First-principles data

According to LDA, a sheet of SnPS3 in R-3 (1 layer) has an electron affinity of 4.19 eV.
According to PBE+D3(BJ), a two-dimensional (2D) nanosheet of B4N3P in R-3m (1 layer) (remark: doubtful) has an electron affinity of 2.73 eV.
At the HSE06@PBE level, the (100) surface of GeSiO4 in P-421m (6.5 Å film) shows an electron affinity of 4.98 eV.
At the r²SCAN level, the (001) facet of scheelite-type ZrSiO4 (13.1 Å film) shows an electron affinity of 3.17 eV.
At the HSE level, the (11-20) surface of InAlPSb in P3m1 (8.5 Å film) shows an electron affinity of 3.52 eV.
At the GGA-PBEsol level, the (110) facet of zinc-blende Si0.5Ge0.5 (13.8 Å film, hydrogen-capped) shows an electron affinity of 3.61 eV.
According to LDA, a two-dimensional (2D) nanosheet of CdP2SnS6 in R-3 (2 layers) has an electron affinity of 4.19 eV.
According to PBE0@PBE, the (10-10) facet of Mg6SeTe5 in P-3m1 (10.7 Å film) has an electron affinity of 4.14 eV.
At the PBE+D3(BJ) level, the (10-11) facet of CaCd2Sb2 in P-3m1 (14.2 Å film) shows an electron affinity of 3.87 eV.
At the HSE03 level, a two-dimensional (2D) nanosheet of MoSSe in P-3m1 (2 layers) shows an electron affinity of 4.50 eV.
According to RPBE, the (11-20) surface of BAlAsSb in R3m (5.8 Å film) has an electron affinity of 4.01 eV.
According to PBE+D3(BJ), a two-dimensional (2D) nanosheet of BiInSe2Te in R3m (3 layers) (remark: doubtful) has an electron affinity of 5.00 eV.
According to PBE0@PBE, a two-dimensional (2D) nanosheet of ordered Sn0.5Ge0.5S2 in P2/m (1 layer) has an electron affinity of 4.97 eV.
According to r²SCAN, a two-dimensional (2D) nanosheet of GeBiSbTe4 in R3m (1 layer) (remark: doubtful) has an electron affinity of 4.75 eV.
At the r²SCAN+D3(BJ) level, a two-dimensional (2D) nanosheet of ordered GaTe0.5Se0.5 in P3m1 (4 layers) shows an electron affinity of 3.88 eV.
At the vdW-DF-C09 level, a two-dimensional (2D) nanosheet of ordered AgBr0.25Cl0.25I0.5 in I4mm (1 layer) (remark: doubtful) shows an electron affinity of 4.44 eV.
At the rev-vdW-DF2 level, a two-dimensional (2D) nanosheet of HfS2 in P63/mmc (1 layer) shows an electron affinity of 6.00 eV.
According to rev-vdW-DF2, a two-dimensional (2D) nanosheet of ordered Hf0.25Zr0.75Se2 in P-3m1 (1 layer) has an electron affinity of 5.34 eV.
According to GGA-PBE, the (001) surface of TlCl in Fm-3m (9.8 Å film) has an electron affinity of 2.70 eV.
According to GGA-PBEsol, the (111) surface of cubic Ag2O in Pn-3m (10.9 Å film) has an electron affinity of 4.66 eV.
At the revPBE+D3 level, the (010) surface of GaAlN2 in Cm (4.8 Å film) shows an electron affinity of 3.61 eV.
According to GGA-PBE, the (11-20) facet of ordered Mg0.5Hg0.5O in P3m1 (8.4 Å film) has an electron affinity of 4.45 eV.
When TiO2 (rutile, P42/mnm) is measured, the electron affinity is 4 eV. At the GGA-PBE level, the (110) facet of rutile (TiO2) (9.7 Å film) shows an electron affinity of 5.87 eV.
At the GGA-PBE level, the (001) facet of Zn2Te3O8 in C2/c (11.5 Å film) shows an electron affinity of 2.53 eV.
At the HSE06@PBE level, the (110) facet of NaC in I41/acd (4.8 Å film) shows an electron affinity of 0.79 eV.
According to GGA-PBEsol, the (11-20) facet of ordered Cd0.5Zn0.5Se in P3m1 (4.1 Å film) has an electron affinity of 3.59 eV.
At the rev-vdW-DF2 level, a two-dimensional (2D) nanosheet of InGa5Te6 in Cm (1 layer) shows an electron affinity of 3.83 eV.
According to LDA, a two-dimensional (2D) nanosheet of HfSSe has an electron affinity of 5.25 eV.
When the (10-10) surface of GaN (P63mc) is measured, the electron affinity is 4.06 eV ((10-10) face, scanning tunnelling spectroscopy in vacuum). According to GGA-PBE, the (10-10) facet of GaN (13.9 Å film) has an electron affinity of 4.20 eV.
At the GGA-PBE level, the (111) facet of Cs2GeCl6 in Fm-3m (22.8 Å film) shows an electron affinity of 4.28 eV.
According to rev-vdW-DF2, a sheet of WMoSeTe3 in C2/m (1 layer) (remark: doubtful) has an electron affinity of 3.98 eV.
According to GGA-PBE, the (010) facet of LuTaO4 in Pc (5.1 Å film) has an electron affinity of 3.55 eV.